First-principles data

Sr$_{4}$ZnSi$_{3}$ [Pmm2, No. 25]
functional: r2SCAN
mean atomic volume: 28.8 Å^3/atom

MgCuZn2O4 [I-42m], at 2 GPa
functional: PBEsol
mean atomic volume: 11.6 Å^3/atom

RbAg$_{2}$AuS$_{2}$ [C2/m, No. 12], 67% unlike-species pairs, C2/m ordering
functional: PBEsol
mean atomic volume: 27.4 Å^3/atom

La$_{2}$AgAuGa$_{4}$ [Amm2, No. 38]
functional: r²SCAN+rVV10+SOC
mean atomic volume: 20.8 Å^3/atom

rock-salt GaN [Fm-3m, No. 225], under biaxial strain of -0.75% in the (110) plane
functional: LDA
mean atomic volume: 9.1 Å^3/atom
experiment: unstrained GaN (P63mc): volume 11.52 Å³/atom (diffraction)

In$_{3}$Ga$_{4}$P$_{4}$As$_{3}$ [R3m, No. 160], under biaxial strain of -1.5% in the (0001) plane
functional: SevenNet-l3i5 (machine-learned potential)
mean atomic volume: 24.0 Å^3/atom

LaSH [P-6m2, No. 187], at 6 GPa
functional: MACE-MPA-0 (machine-learned potential)
mean atomic volume: 17.0 Å^3/atom

W$_{2}$Co$_{3}$Ag$_{3}$ [Amm2, No. 38], at 7.5 GPa
functional: MS1
mean atomic volume: 13.6 Å^3/atom